{"compound": "(100)-oriented Al2Cs3SbTe3 surface", "space_group": "C2", "method": "r2SCAN+rVV10", "remark": "about 1.1 eV more on a face of like energy", "IE (semilocal DFT) [eV]": 2.11, "semilocal EA [eV]": 0.37}
{"compound": "LiTa5Os4", "space_group": "C2/m", "system": "(001) surface", "method": "r²SCAN", "work function [eV]": 4.0}
{"compound": "AgBe4Au7O16", "space_group": "C2/m", "method": "DD-r2SCANH with spin-orbit coupling", "computed Eg [eV]": 2.3}
{"compound": "ZnCdHg2Te4", "space_group": "I-42m", "method": "r2SCAN+rVV10", "magnetic moment [μB per atom]": 0.0}
{"compound": "(011)-oriented SnRu4Ge2Si surface", "space_group": "P1", "method": "r²SCAN", "γ_surf [J m-2]": 1.8}
{"compound": "Cu5Si (pentacopper silicide)", "space_group": "P2_1", "method": "r²SCAN", "magnetic moment [μB per atom]": 0.0}
{"compound": "IrNi3La4", "space_group": "R-3m", "method": "r²SCAN", "ρ [g/cm^3]": 7.08, "signed distance to the hull of all other phases (positive above) [meV per atom]": 68, "cohesive energy [eV/atom]": 4.96, "DOS(EF) [per eV per atom]": 0.92}
{"compound": "Mo2NbCuS6", "space_group": "Pnma", "method": "HSE", "computed lowest direct bandgap [eV]": 0.99, "computed band-gap energy (incl. SOC) [eV]": 0.98}
{"compound": "TaSr4O6", "space_group": "R-3c", "method": "r²SCAN", "formation energy per atom [eV/atom]": -3.0}
{"compound": "(10-10)-oriented Rh8MgNa15F48 surface", "space_group": "P312", "method": "r²SCAN", "γ_surf [J m-2]": 0.3}
{"compound": "Ba6Ti4Nb4O19", "space_group": "Cm", "method": "r²SCAN", "average volume per atom [Å^3/atom]": 14}
{"compound": "(0001)-oriented hexagonal perovskite Ta4Ba5O15 surface", "system": "slab: large", "method": "the study of adsorption in HSE06 (starting from r2SCAN's structures)", "remark": "at this coverage", "ΔE_ads(OH) at the HSE06 level [eV]": 2.83}
{"compound": "LiReO4", "space_group": "Cmcm", "method": "HSE", "computed Eg [eV]": 5.7}
{"compound": "CsInSb", "space_group": "C2/m", "method": "r2SCAN+rVV10", "formation energy per atom [eV/atom]": -0.5}
{"compound": "AlIr6Co", "space_group": "P4/mmm", "method": "r²SCAN", "bulk modulus K [GPa]": 311}
{"compound": "GaBa3N3", "space_group": "P6_3/m", "method": "r2SCAN+rVV10", "average volume per atom [Å^3/atom]": 22}
{"compound": "HgIn2S4 (mercury thioindate)", "space_group": "R3m", "system": "(01-15) surface plane", "method": "r2SCAN+rVV10", "remark": "may be polar", "γ_surf [J m-2]": 0.6}
{"compound": "WBa4O7", "space_group": "P2_1/c", "method": "HSE", "formation energy per atom [eV/atom]": -2.7}
{"compound": "NiAs2O6", "space_group": "P-31m", "method": "r²SCAN", "maximum on-site magnetic moment [μB]": 1.71, "magnetization [T]": 0.00, "E(lowest non-FM order) − E(FM) [meV per magnetic atom]": -11, "observed": "ordered moment 2.11 μB (for Ni, neutron powder diffraction)"}
{"compound": "HfZrN2", "space_group": "P63/mmc", "method": "r²SCAN", "formation energy per atom [eV/atom]": -2.0}
{"compound": "V7ZnO17", "space_group": "P-1", "method": "r2SCAN+U", "remark": "the magnetic order is undecided", "magnetic moment [μB per atom]": 0.1}
{"compound": "Mo7Mg3O24", "space_group": "Pc", "method": "r2SCAN+U", "formation energy per atom [eV/atom]": -2.1}
{"compound": "(110)-oriented BeBa5B2N6 surface", "space_group": "P4/mmm", "method": "r2SCAN+rVV10", "γ_surf [J m-2]": 1.0}
{"compound": "Os4HfY", "space_group": "P6_3mc", "system": "NSP calculation", "method": "r²SCAN", "formation energy per atom [eV/atom]": -0.3}
{"compound": "(30-31)-oriented Ir3Ni2La surface", "space_group": "P6/mmm", "system": "NSP calculation", "method": "GGA-PBEsol", "work function [eV]": 4.3}
{"compound": "ScLuBa2H2O4", "space_group": "P3_121", "method": "r²SCAN", "ρ [g/cm^3]": 6.24, "signed distance to the hull of all other phases (positive above) [meV per atom]": 41, "cohesive energy [eV/atom]": 5.54}
{"compound": "NbTe2 (niobium(IV) telluride)", "space_group": "P6_3/mmc", "method": "r2SCAN+rVV10", "modulus of elasticity in shear [GPa]": 22, "tensile modulus [GPa]": 54}
{"compound": "VLi2F6", "space_group": "P2/m", "method": "r2SCAN+rVV10", "cohesive energy [eV/atom]": 4.70}
{"compound": "CsRbNi12In14", "space_group": "P2/m", "method": "r2SCAN+rVV10", "average volume per atom [Å^3/atom]": 20}
{"compound": "DyPdIn", "space_group": "P-62m", "system": "(11-21) surface", "method": "r²SCAN", "adsorption energy of intact CH4 (r²SCAN) [eV]": -0.22}
{"compound": "ZnCo", "space_group": "P4/mmm", "method": "r²SCAN", "average volume per atom [Å^3/atom]": 12}
{"compound": "Al4Be2Rh8CsTe2", "space_group": "P4/mmm", "method": "r²SCAN", "formation energy per atom [eV/atom]": -0.9}